Simulation summary

* β-CdTeO₃, structure relaxed at the r²SCAN level: G0W0 and the Bethe-Salpeter equation, for the lowest exciton, which may be dark or indirect computed optical (excitonic) gap 3.91 eV [experimental value: CdTeO3 (phase not stated): band gap 3.9 eV (direct)]
* Cs2Hg3S4 [Ibam], on the r2SCAN+rVV10 structure: G0W0 and the Bethe-Salpeter equation, for the lowest exciton, which may be dark or indirect computed optical (excitonic) gap 3.09 eV [experimental value: band gap 2.81 eV (direct)]
* Tl2Hg3Te4 [C2/c], on the r2SCAN+rVV10 structure: G0W0 and the Wannier-Mott model, for the lowest exciton, which may be dark or indirect (remark: with the binding by the Wannier–Mott model) computed optical (excitonic) gap 1.41 eV [experimental value: optical gap 0.9 eV (at an unstated temperature)]
* Li₂GeO₃ [Cmc2₁], structure relaxed at the r²SCAN level: r2SCAN with independent particles and G0W0's gap, where absorption reaches 1 per μm computed optical (excitonic) gap 7.13 eV [experimental value: optical gap 6.0 eV]
* M'-YTaO4 [P2/c], on the r2SCAN structure: r2SCAN with independent particles and HSE06's gap, where absorption reaches 1 per μm (remark: by direct transitions alone, 0.42 eV above the indirect gap) computed optical (excitonic) gap 6.13 eV [experimental value: optical gap 5.1 eV (at an unstated temperature, from absorption and luminescence, on a powder)]
* ZnB₁₂O₁₄(OH)₁₀ [P2₁/c], geometry: r2SCAN-rVV10: r2SCAN+rVV10 with independent particles and HSE06's gap, where absorption reaches 1 per μm computed optical (excitonic) gap 8.80 eV
* rocksalt LiBr, structure relaxed at the r²SCAN level: r2SCAN with independent particles and r2SCAN's gap, where absorption reaches 1 per μm computed optical (excitonic) gap 5.89 eV [experimental value: band gap 7.6 eV (rock salt, mostly low-temperature values)]
* pyrite-type OsS₂ [Pa3̄], structure relaxed at the r²SCAN level: G0W0 and the Wannier-Mott model, for the lowest exciton, which may be dark or indirect (remark: estimated for the indirect exciton, with the direct one at 0.78 eV, and with the binding by the Wannier–Mott model) computed optical (excitonic) gap 0.45 eV [experimental value: optical gap 2.0 eV (pyrite, polycrystal)]